Simulation summary

formula  space group  case  method  remark  result  measured
L12 Pt$_{3}$Ga  -  -  MACE-MPA-0 (machine-learned potential)  -  isotropic shear modulus μ (Hill approximation) 63.81 GPa; Young's modulus (Voigt–Reuss–Hill average) 174.0 GPa; elastic stiffness c11 267.1 GPa; elastic stiffness c12 184.9 GPa; elastic stiffness c44 85.73 GPa; Poisson's ratio (Voigt–Reuss–Hill average) 0.363  -
hexagonal TaNbC$_{2}$  P$\bar{6}$m2, hexagonal  -0.8% (0001) biaxial strain  DFT (PBE)  -  mean density of states in a window of roughly ±0.2 eV centred on E$_{F}$ 0.409 states/eV per atom; avg. Fermi velocity v$_{F}$ 6.384 10⁵ m/s  -
Sr4Bi2PN  Amm2  -  DFT (PBEsol)  -  E$_{f}$ -0.86 eV atom⁻¹  -
cubic Al$_{2}$Cu  Fm$\bar{3}$m, cubic  at 20 GPa  optB88-vdW  -  mean density of states in a window of roughly ±0.2 eV centred on E$_{F}$ 0.264 states/eV per atom; avg. Fermi velocity v$_{F}$ 11.53 10⁵ m/s  -
In2GaAlP4  R3m  at 2 GPa  r2SCAN+D3(BJ)  -  average volume per atom 22.1 Å³ per atom  -
Cu3Au-type Nb$_{3}$Si  -  -  SevenNet-l3i5 (machine-learned potential)  -  average volume per atom 17.0 Å³ per atom  volume 18.79 Å³/atom (diffraction)
rhombohedral CdZnSn$_{2}$O$_{6}$  R3, rhombohedral  -  RPBE  -  harmonic mean of the directional hole effective masses 2.625 mₑ  -
orthorhombic RbAuSe  Cmcm, orthorhombic  +1.6% (100) biaxial strain  DFT (PBEsol)  -  m$_{e}$* 0.39 mₑ  -
orthorhombic Ta$_{2}$WMoC$_{4}$  Amm2, orthorhombic  -  DFT (PBEsol)  -  lowest zone-center optical phonon frequency (negative if imaginary) 131.8 cm-1  -
TiVP4O14  P1  -1% biaxial strain in the (001) plane  DFT (PBE)  -  net spin moment 0.05 μB per atom  -
B27 iron monoboride  -  +2.4% (001) biaxial strain  DFT (PBE)  doubtful  total energy per atom referenced to zero strain 13.69 meV per atom  -
orthorhombic Al$_{3}$BP$_{2}$As$_{2}$  Pmm2, orthorhombic  -  DFT-LDA  doubtful: it includes the strain energy of another functional's geometry  E$_{f}$ -0.28 eV atom⁻¹  -
Sn5SbAs6  Cm  +0.5% biaxial strain in the (100) plane  PBE+D3(BJ)  -  mean density of states in a window of roughly ±0.4 eV centred on E$_{F}$ 0.389 states/eV per atom  -
orthorhombic perovskite sodium magnesium fluoride  -  -  r2SCAN meta-GGA  -  average volume per atom 11.1 Å³ per atom  volume 11.27 Å³/atom (275 K, diffraction)
monoclinic Li$_{6}$NBr$_{3}$  C2/m, monoclinic  -  DFT (PBE)  -  E$_{f}$ -1.14 eV atom⁻¹  -
4H-silicon carbide  P6$_{3}$mc, hexagonal  +0.8% (0001) biaxial strain  PET-MAD-S 1.6 (machine-learned potential)  -  average volume per atom 10.5 Å³ per atom  unstrained SiC (R3m): volume 10.33 Å³/atom (diffraction)